Calculated properties

## AgCsMgSe2 (space group #119)
HSEsol results
computed energy band gap: 2.3 eV

## CeThN2 (space group I41/amd), no spin
r2SCAN results
computed energy band gap: 0.0 eV

## CdNaRbSe2 (space group #119), start: r²SCAN
GW (G0W0@r2SCAN) results
computed energy band gap: 2.6 eV

## Ra3Pr4O9 (space group R3)
PBEsol results
remark: 4f levels left out
computed energy band gap: 2.8 eV

## cubic As4O6
HSE06+D3 results
computed energy band gap: 5.4 eV
measured: band gap = 4.0 eV (senarmontite type)

## F4LiRu (space group #109)
HSE06 results
computed energy band gap: 2.7 eV

## LiClO4·H2O (space group #1)
r2SCAN+rVV10 results
computed energy band gap: 6.6 eV

## Cl13RbSn3Sr3 (space group #146)
HSEsol results
computed energy band gap: 4.5 eV

## FePtSb (space group #216)
PBE results
computed energy band gap: 0.1 eV

## GeRh2Si (space group #11)
r2SCAN results
computed energy band gap: 0.0 eV

## Au2CdLu2 (space group #127), nonmagnetic calculation
r2SCAN results
computed energy band gap: 0.0 eV

## CsF3Ga (space group #225)
HSE06 results
computed energy band gap: 5.5 eV

## F5Li3Mn (space group #9)
PBE results
computed energy band gap: 3.0 eV

## N6OSi4W (space group #187)
HSE06 results
computed energy band gap: 2.7 eV

## double perovskite Br6LiRb2Y
r2SCAN results
computed energy band gap: 4.6 eV

## CuLuO2 (space group #166)
HSE06 results
computed energy band gap: 3.9 eV

## Cl2Cu (space group #61)
r2SCAN results
computed energy band gap: 0.9 eV

## LiTlPo (space group Pnma), start: r²SCAN
GW (G0W0@r2SCAN) results
computed energy band gap: 1.1 eV

## Cl6KNb (space group #118)
r2SCAN+rVV10 results
computed energy band gap: 2.4 eV

## Al5Bi2Br5Se8 (space group #156)
HSE06 results
computed energy band gap: 1.6 eV

## LiAcZrO4 (space group P4/nmm)
r2SCAN results
computed energy band gap: 3.9 eV

## Li2PbS3 (space group Cmc21)
r2SCAN+rVV10 results
computed energy band gap: 1.6 eV

## CdTe5Zn4 (space group #82)
HSEsol results
computed energy band gap: 2.0 eV

## Fe2MnO12V3 (space group #9)
r2SCAN+U results
computed energy band gap: 1.1 eV

## Cu2SiSe3 (space group Cc)
HSE06 results
computed energy band gap: 1.4 eV

## FLi (space group #223)
HSE06 results
computed energy band gap: 8.8 eV
measured: FLi (Fm-3m): band gap = 14.2 eV

## FeHPO3 (space group Pnma)
HSE06 results
computed energy band gap: 4.2 eV

## Cu2HfP2 (space group #164)
HSE06 results
computed energy band gap: 0.0 eV

## AgGe3SbTe5 (space group R3m)
HSE06 results
computed energy band gap: 0.5 eV

## B2Mg2O5 (space group #2)
HSE06 results
computed energy band gap: 7.2 eV

## F5RbSi (space group #62)
PBE0 results
computed energy band gap: 9.9 eV

## Mn(OH)4 (space group Pc)
r2SCAN+rVV10 results
computed energy band gap: 1.8 eV